DFT results

According to GGA-PBEsol, zinc blende gallium mononitride [F4̄3m] has a polycrystalline longitudinal sound velocity of 7.344 km s⁻¹, an aggregate shear-wave velocity V_S of 4.170 km s⁻¹ and a Debye temperature from elastic constants of 614.0 K. Measurements on GaN (P63mc) find a transverse speed of sound of 4.44 km/s (from the single-crystal elastic constants) and a Debye temperature of 600 K (298 K). Measurements on GaN (wurtzite, P63mc) find a longitudinal speed of sound of 8 km/s.
At the PET-MAD-S 1.6+D3(BJ) (machine-learned potential) level, Ag3VSe4 [P-43m] shows a polycrystalline longitudinal sound velocity of 2.658 km s⁻¹, an aggregate shear-wave velocity V_S of 1.448 km s⁻¹ and a Debye temperature from elastic constants of 156.9 K.
At the PET-OMAD-S (machine-learned potential) level, CrCuNb₂ [Fm3̄m] shows a polycrystalline longitudinal sound velocity of 4.958 km s⁻¹, an aggregate shear-wave velocity V_S of 1.671 km s⁻¹ and a Debye temperature from elastic constants of 231.3 K.
At the GGA-PBEsol level, Y2Ag2Te3Se [Cm] shows a polycrystalline longitudinal sound velocity of 3.485 km s⁻¹, an aggregate shear-wave velocity V_S of 1.894 km s⁻¹ and a Debye temperature from elastic constants of 209.8 K.
According to GGA-PBEsol, Br₃CaCl₃MgTl₂ [P1] has a polycrystalline longitudinal sound velocity of 2.908 km s⁻¹, an aggregate shear-wave velocity V_S of 1.496 km s⁻¹ and a Debye temperature from elastic constants of 164.0 K.
At the GGA-PBEsol level, Au₂OsRu₃Sc₆ [I4mm] shows a polycrystalline longitudinal sound velocity of 4.962 km s⁻¹, an aggregate shear-wave velocity V_S of 2.621 km s⁻¹ and a Debye temperature from elastic constants of 340.7 K.
According to r²SCAN, AlGaPSb [Pmm2] has a polycrystalline longitudinal sound velocity of 5.422 km s⁻¹, an aggregate shear-wave velocity V_S of 3.143 km s⁻¹ and a Debye temperature from elastic constants of 357.5 K.
According to PET-OMAD-S (machine-learned potential), PtIrSi [F-43m] has a polycrystalline longitudinal sound velocity of 4.805 km s⁻¹, an aggregate shear-wave velocity V_S of 2.371 km s⁻¹ and a Debye temperature from elastic constants of 323.2 K.
At the GGA-PBEsol level, AlCd₃Ga₂Ir₆ [Cmmm] shows a polycrystalline longitudinal sound velocity of 4.520 km s⁻¹, an aggregate shear-wave velocity V_S of 2.264 km s⁻¹ and a Debye temperature from elastic constants of 307.2 K.
At the GGA-PBEsol level, YAuNi [Imma] shows a polycrystalline longitudinal sound velocity of 4.264 km s⁻¹, an aggregate shear-wave velocity V_S of 2.152 km s⁻¹ and a Debye temperature from elastic constants of 276.8 K.
According to GGA-PBEsol, Zn2SO [Pm] has a polycrystalline longitudinal sound velocity of 5.547 km s⁻¹, an aggregate shear-wave velocity V_S of 2.693 km s⁻¹ and a Debye temperature from elastic constants of 364.5 K.
At the GGA-PBEsol level, CrMo₂Si [Ama2] shows a polycrystalline longitudinal sound velocity of 7.319 km s⁻¹, an aggregate shear-wave velocity V_S of 4.087 km s⁻¹ and a Debye temperature from elastic constants of 570.8 K.
At the MACE-MPA-0 (machine-learned potential) level, ZrZn3 [Pm-3m] shows a polycrystalline longitudinal sound velocity of 5.274 km s⁻¹, an aggregate shear-wave velocity V_S of 2.965 km s⁻¹ and a Debye temperature from elastic constants of 382.2 K.
At the r²SCAN level, CsI₆K₄Na [C2/m] shows a polycrystalline longitudinal sound velocity of 2.471 km s⁻¹, an aggregate shear-wave velocity V_S of 1.368 km s⁻¹ and a Debye temperature from elastic constants of 127.5 K.
According to r²SCAN, copper (Cu) [R3̄m] has a polycrystalline longitudinal sound velocity of 5.103 km s⁻¹, an aggregate shear-wave velocity V_S of 2.505 km s⁻¹ and a Debye temperature from elastic constants of 371.2 K. Experiment gives Cu (Fm-3m) a longitudinal speed of sound of 4.726 km/s (298 K) and a transverse speed of sound of 2.27 km/s (approximate). Experiment gives Cu (phase not stated) a Debye temperature of 343 K (limit as T approaches 0 K).
According to GGA-PBEsol, MgCd2HgSSe3 [Pm] has a polycrystalline longitudinal sound velocity of 3.622 km s⁻¹, an aggregate shear-wave velocity V_S of 1.662 km s⁻¹ and a Debye temperature from elastic constants of 186.1 K.
According to GGA-PBEsol, Ag₈Au₂InSn [Cm] has a polycrystalline longitudinal sound velocity of 3.600 km s⁻¹, an aggregate shear-wave velocity V_S of 1.584 km s⁻¹ and a Debye temperature from elastic constants of 204.6 K.
At the GGA-PBEsol level, Al₃N₄Ti [Pm3̄m] shows a polycrystalline longitudinal sound velocity of 11.01 km s⁻¹, an aggregate shear-wave velocity V_S of 6.769 km s⁻¹ and a Debye temperature from elastic constants of 1083 K.
According to GGA-PBEsol, K3Y2LuTe6 [C2/m] has a polycrystalline longitudinal sound velocity of 3.312 km s⁻¹, an aggregate shear-wave velocity V_S of 1.925 km s⁻¹ and a Debye temperature from elastic constants of 196.5 K.
At the HSE level, CaLaRu4P4 [Cmmm] shows a polycrystalline longitudinal sound velocity of 5.548 km s⁻¹, an aggregate shear-wave velocity V_S of 3.452 km s⁻¹ and a Debye temperature from elastic constants of 445.4 K.
At the GGA-PBEsol level, A15 trimolybdenum silicide shows a polycrystalline longitudinal sound velocity of 7.102 km s⁻¹, an aggregate shear-wave velocity V_S of 3.949 km s⁻¹ and a Debye temperature from elastic constants of 538.5 K. Experiment gives it a Debye temperature of 560 K (polycrystal, calorimetric, low-temperature specific heat).
At the PET-OMAD-S (machine-learned potential) level, AlPbPt [F4̄3m] shows a polycrystalline longitudinal sound velocity of 3.331 km s⁻¹, an aggregate shear-wave velocity V_S of 1.123 km s⁻¹ and a Debye temperature from elastic constants of 138.1 K.
At the PET-OMAD-S (machine-learned potential) level, A15 AuNb₃ shows a polycrystalline longitudinal sound velocity of 4.700 km s⁻¹, an aggregate shear-wave velocity V_S of 2.201 km s⁻¹ and a Debye temperature from elastic constants of 285.2 K. Measurements on AuNb3 (Pm-3n) find a Debye temperature of 280 K (A15, calorimetric).
At the GGA-PBEsol level, Ca₃Lu₂Rh₆Y [Cmmm] shows a polycrystalline longitudinal sound velocity of 4.203 km s⁻¹, an aggregate shear-wave velocity V_S of 2.218 km s⁻¹ and a Debye temperature from elastic constants of 277.5 K.